Simulation summary

Compound  Space group  System  Method  Remark  Result  measured
Fe2SSe  P4mm  -  rev-vdW-DF2  -  lattice constant a 3.615 Å; lattice constant c 5.205 Å; density 5.436 g/cm³; mean distance to the nearest neighbour 2.194 Å  -
Ca2TiSiO6  P4/mmm  -  PBE  -  lattice constant a 5.268 Å; lattice constant c 3.816 Å; density 3.954 g/cm³; mean distance to the nearest neighbour 1.988 Å  -
InScY2N4  R3m  biaxially strained by +1% in the (11-20) plane  PBE  -  lattice constant a 3.408 Å; lattice constant c 32.93 Å; density 5.967 g/cm³; mean distance to the nearest neighbour 2.365 Å; shortest distance from Sc to its first shell of neighbours 2.298 Å; longest distance from Sc to its first shell of neighbours 2.400 Å  -
MgMnS2  C2/m  -  PBE  -  lattice constant a 6.317 Å; lattice constant b 3.648 Å; lattice constant c 6.121 Å; density 3.376 g/cm³; mean distance to the nearest neighbour 2.596 Å; β of the conventional cell 90.18 °  -
ZrHfO4  Pmmn  8 GPa  PBEsol  -  lattice constant a 3.534 Å; lattice constant b 3.534 Å; lattice constant c 10.13 Å; density 8.761 g/cm³; mean distance to the nearest neighbour 2.065 Å; mean distance from the Zr site to its 4 nearest neighbours 2.071 Å  -
Fe2CoPtB4  Pm  -  PBEsol  -  lattice constant a 3.995 Å; lattice constant b 3.103 Å; lattice constant c 5.400 Å; density 10.15 g/cm³; mean distance to the nearest neighbour 1.967 Å; β of the conventional cell 92.24 °  -
ZrCaO3  Cm  biaxially strained by -0.8% in the (010) plane  r2SCAN  -  lattice constant a 13.98 Å; lattice constant b 3.382 Å; lattice constant c 8.387 Å; density 4.586 g/cm³; mean distance to the nearest neighbour 2.091 Å; shortest distance from Zr to its first shell of neighbours 1.946 Å  unstrained ZrCaO3 (perovskite type, Pnma): density 4.621 g/cm³ (X-ray cell volume)
SnCuAg2  Pmn21  20 GPa  PBEsol  -  lattice constant a 4.435 Å; lattice constant b 4.781 Å; lattice constant c 5.566 Å; density 11.20 g/cm³; mean distance to the nearest neighbour 2.701 Å; shortest distance from Sn to its first shell of neighbours 2.696 Å  -
Cu2As2O7  C2  biaxially strained by +1% in the (100) plane  PBE  not the ground state  lattice constant a 7.575 Å; lattice constant b 8.432 Å; lattice constant c 5.074 Å; density 4.362 g/cm³; mean distance to the nearest neighbour 1.747 Å; shortest distance from As to its first shell of neighbours 1.684 Å  unstrained Cu2As2O7 (monoclinic): density 4.67 g/cm³
Zn2CdMgTe4  Pm  biaxially strained by -2.25% in the (001) plane  PBE  -  lattice constant a 6.218 Å; lattice constant b 4.392 Å; lattice constant c 9.215 Å; density 5.132 g/cm³; mean distance to the nearest neighbour 2.698 Å; shortest distance from Zn to its first shell of neighbours 2.665 Å  -
Na4NiFe2O6  C2/m  -  PBE+U  -  lattice constant a 7.960 Å; lattice constant b 5.779 Å; lattice constant c 7.901 Å; β of the conventional cell 90.10 °  -
Sn2Cu2La  P4/nmm  under uniaxial strain of +1.5% in the [001] direction  r2SCAN  -  lattice constant a 4.469 Å; lattice constant c 10.80 Å; density 7.750 g/cm³; mean distance to the nearest neighbour 2.764 Å; shortest distance from La to its first shell of neighbours 3.390 Å; longest distance from La to its first shell of neighbours 3.593 Å  unstrained Sn2Cu2La (P4/nmm): a = 4.464, c = 10.509 Å (diffraction)
GaTa4Te4Se4  F-43m  -  r2SCAN  -  lattice constant a 10.96 Å; density 8.171 g/cm³; mean distance to the nearest neighbour 2.559 Å  a = 10.842 Å (295 K, diffraction)
NbTaO5  Pmc21  biaxially strained by +2.4% in the (010) plane  PBEsol  -  lattice constant a 3.644 Å; lattice constant c 12.26 Å; density 4.622 g/cm³; mean distance to the nearest neighbour 1.858 Å; shortest distance from Ta to its first shell of neighbours 1.814 Å; longest distance from Ta to its first shell of neighbours 2.046 Å  -
Cr3LaB4O12  R32  -  PBE+U  -  lattice constant a 9.661 Å; lattice constant c 7.727 Å  -
EuAl2Ge2O8  P-3  -  PBE+U  -  lattice constant a 5.370 Å; lattice constant c 7.884 Å  -
Si3Ge2C3  Cmm2  +0.75% biaxial strain in the (001) plane  PBE  -  lattice constant a 6.743 Å; lattice constant b 6.854 Å; lattice constant c 4.742 Å; density 4.024 g/cm³; mean distance to the nearest neighbour 2.028 Å; shortest distance from C to its first shell of neighbours 1.965 Å  -
LaLi4Rb  P6/mmm  under uniaxial strain of -1% in the [0001] direction  PBEsol  -  lattice constant a 5.231 Å; lattice constant c 8.768 Å; density 2.015 g/cm³; mean distance to the nearest neighbour 3.270 Å; shortest distance from La to its first shell of neighbours 3.393 Å; longest distance from La to its first shell of neighbours 3.393 Å  -
rhombohedral AlBiO3  R3c  -  PBEsol  -  lattice constant a 5.360 Å; lattice constant c 13.23 Å; density 8.595 g/cm³; mean distance to the nearest neighbour 1.977 Å; shortest distance from O to its first shell of neighbours 1.883 Å; longest distance from O to its first shell of neighbours 1.959 Å  a = 5.375, c = 13.391 Å (powder), density 8.201 g/cm³ (perovskite, from unit-cell volume)
CaAl2HfO6  R32  -  PBE  -  lattice constant a 5.245 Å; lattice constant c 12.67 Å; density 6.082 g/cm³; mean distance to the nearest neighbour 1.948 Å  -
FeGd2B4  Ibam  -  PBE+U  -  lattice constant a 7.859 Å; lattice constant b 10.70 Å; lattice constant c 5.176 Å  -
LiAuSb  F-43m  -  LDA  -  lattice constant a 6.261 Å; density 8.812 g/cm³; mean distance to the nearest neighbour 2.711 Å  a = 6.328 Å (ordered ternary Zintl phase, fcc)
Ag6GaSn  Pmm2  -1.5% biaxial strain in the (001) plane  PBEsol  -  lattice constant a 4.613 Å; lattice constant b 5.762 Å; lattice constant c 5.143 Å; density 10.15 g/cm³; mean distance to the nearest neighbour 2.834 Å; shortest distance from Sn to its first shell of neighbours 2.872 Å  -
Zn5MgO6  Cm  under uniaxial strain of +2.4% in the [100] direction  PBE  -  lattice constant a 17.44 Å; lattice constant b 3.256 Å; lattice constant c 5.235 Å; density 4.994 g/cm³; mean distance to the nearest neighbour 2.001 Å; shortest distance from Mg to its first shell of neighbours 1.984 Å  -